Calculated properties

GGA-PBEsol predicts that Nb2HfN (space group P4/nmm, tetragonal) (remark: without LO-TO splitting) has a top zone-centre optical mode of 556 1/cm.

LDA gives alpha-quartz GeO2 ((0001) biaxial strain, ε = +3%) a lowest zone-center optical phonon frequency (negative if imaginary) of 108.7 1/cm, a relative permittivity εr (electronic contribution, averaged over directions) of 3.231, an orientationally averaged refractive index in the long-wavelength limit of 1.798 and an optical birefringence (extraordinary minus ordinary) of 0.024. As measured, unstrained GeO2 (P42/mnm) has an electronic permittivity of 4.1 (in the basal plane). As measured, unstrained GeO2 (crystalline, 4-coordinated Ge, P3121) has a refractive index of 1.708 (at 589 nm, mean over crystal directions if anisotropic). As measured, unstrained GeO2 (hexagonal, P3121) has a size of the birefringence of 0.04.

r²SCAN+D4 predicts that Mg2SbAsO6 (space group Cmcm, orthorhombic) has a mh* (harmonic average over directions) of 2.501 m_e and a highest zone-center phonon frequency of the computed cell of 968.9 1/cm.

HSE gives Bi2TlAl (space group I-42d, tetragonal) a formation energy per atom of 0.07 eV per atom.

LDA gives PbCdSn2Te4 (space group Pmmm) a formation energy per atom of -0.28 eV per atom.

HSE predicts that In4N3P (space group P-43m) has a computed bandgap energy of 0.00 eV.

HSE06+D3(BJ) predicts that 2H-TaS2 (space group P63/mmc) (+3% biaxial strain in the (0001) plane, other dimensions held) has an electronic DOS in a window of about ±0.2 eV centered on the Fermi energy of 0.672 states/eV per atom, an E_strained − E_unstrained of 29.09 meV per atom and an average in-plane stress (σxx + σyy)/2 (tensile > 0) of 8.258 GPa.

TM predicts that PtCaP (space group I41md, tetragonal) has an electronic DOS in a window of about ±0.2 eV centered on the Fermi energy of 0.318 states/eV per atom.

Stillinger-Weber (force field) predicts that ordered Cd0.75Zn0.25Se0.75Te0.25 (space group Cm, monoclinic) (remark: without LO-TO splitting) has a top zone-centre optical mode of 298 1/cm.

MACE-MPA-0 (machine-learned potential) gives Sc6Mg2O (space group Fm-3m, cubic) (remark: without LO-TO splitting) a top zone-centre optical mode of 331 1/cm.

HSE predicts that Cu2CaSi2N (space group I4/mmm, tetragonal) has a bulk modulus B0 of 105 GPa.

GGA-PBEsol predicts that MoTiSiC3 (space group P3m1, trigonal) has a C33 of 245.5 GPa, a C44 of 61.20 GPa, a ν (Hill average) of 0.363, an aggregate compressional wave velocity VP of 7.649 km/s, a S-wave velocity of the polycrystalline material of 3.545 km/s and a Debye temperature ΘD from the average sound velocity of 520.3 K.

PET-OMat-S (machine-learned potential) predicts that CuGeP2 (space group I-42d, tetragonal) has a lowest zone-center optical phonon frequency (negative if imaginary) of 96.27 1/cm.

r²SCAN+D3(BJ)-ATM gives ordered Al0.75Ga0.25P0.75As0.25 (space group Pmm2, orthorhombic) a lowest zone-center optical phonon frequency (negative if imaginary) of 94.73 1/cm, a relative permittivity εr (electronic contribution, averaged over directions) of 8.035 and an orientationally averaged refractive index in the long-wavelength limit of 2.835.

r²SCAN+D4 gives Rb3TeO3F3 (space group R3, rhombohedral) an electron effective mass of 0.67 m_e.

MACE-MPA-0+D3(BJ) (machine-learned potential) gives ZrAl2CaO6 (space group R3, rhombohedral) (remark: without LO-TO splitting) a top zone-centre optical mode of 746 1/cm.

r²SCAN+D3(BJ) gives Bi3SbS4Te2 (space group Cm, monoclinic) a mh* (harmonic average over directions) of 0.803 m_e, a modulus of rigidity (Hill average) of 20.96 GPa, a Young's modulus (Voigt–Reuss–Hill average) of 52.16 GPa, a highest zone-center phonon frequency of the computed cell of 250.4 1/cm and a ν (Hill average) of 0.244.

LDA gives BiAgRb2Cl6 (space group Fm-3m, cubic) (remark: doubtful: it includes the strain energy of another functional's geometry) a formation energy per atom of -1.44 eV per atom.

r²SCAN gives PdSrF6 (space group Fm-3m, cubic) ((001) plane strained biaxially by +3%, remaining dimensions unchanged) (remark: without LO-TO splitting) a top zone-centre optical mode of 597 1/cm.

r²SCAN+rVV10 predicts that WNbSe2Te2 (space group P-6m2, hexagonal) has an atomic volume of 23.8 Å³ per atom.

r²SCAN+D4 gives zinc-blende CdS (space group F-43m, cubic) a computed bandgap energy of 1.57 eV. As measured, it has a band gap of 2.42 eV (sphalerite, 298 K).

HSE gives Zn2CdBeSe4 (space group Pmm2, orthorhombic) a computed bandgap energy of 2.44 eV.

MACE-MPA-0 (machine-learned potential) gives ordered Sr2Zn0.5Cd0.5PAs (space group Pm, monoclinic) a formation energy per atom of -0.88 eV per atom.

GGA-PBEsol gives SnInY6C2 (space group Fm-3m, cubic) a formation energy per atom of -0.68 eV per atom.

SevenNet-0 (machine-learned potential) gives AlFe3 (space group Fm-3m, cubic) a lowest zone-center optical phonon frequency (negative if imaginary) of 146.9 1/cm.

r²SCAN predicts that ordered CsK1.5Na0.5H2Br (space group Amm2, orthorhombic) has a static relative permittivity of 5.3.

GGA-PBEsol predicts that CuTi2Ge (space group P4/mmm, tetragonal) ((001) biaxial strain, ε = -0.5%) has a lowest zone-center optical phonon frequency (negative if imaginary) of 125.6 1/cm.

GGA-PBEsol predicts that ordered SiTe0.5S1.5 (space group C2, monoclinic) has a relative permittivity εr (electronic contribution, averaged over directions) of 6.383, a mean κ_lat (T = 300 K) of 5.560 W/m·K, a directionally averaged lattice thermal conductivity at 300 K without isotope scattering of 5.676 W/m·K and an orientationally averaged refractive index in the long-wavelength limit of 2.526.

r²SCAN predicts that GaTi2Ge3 (space group Amm2, orthorhombic) has a largest Ge–ligand distance in the first coordination shell of 3.222 Å.

HSE predicts that HfZrN2O (space group I4mm) has a computed lowest direct bandgap of 3.201 eV.

HSE gives SnRb2Cl6 (space group R-3, rhombohedral) a computed lowest direct bandgap of 4.107 eV. In the lab, SnRb2Cl6 (Fm-3m) shows an optical gap of 4.42 eV (powder, diffuse reflectance).

GGA-PBEsol predicts that InSr3PO3 (space group P63/mmc, hexagonal) has a formation energy per atom of -1.65 eV per atom.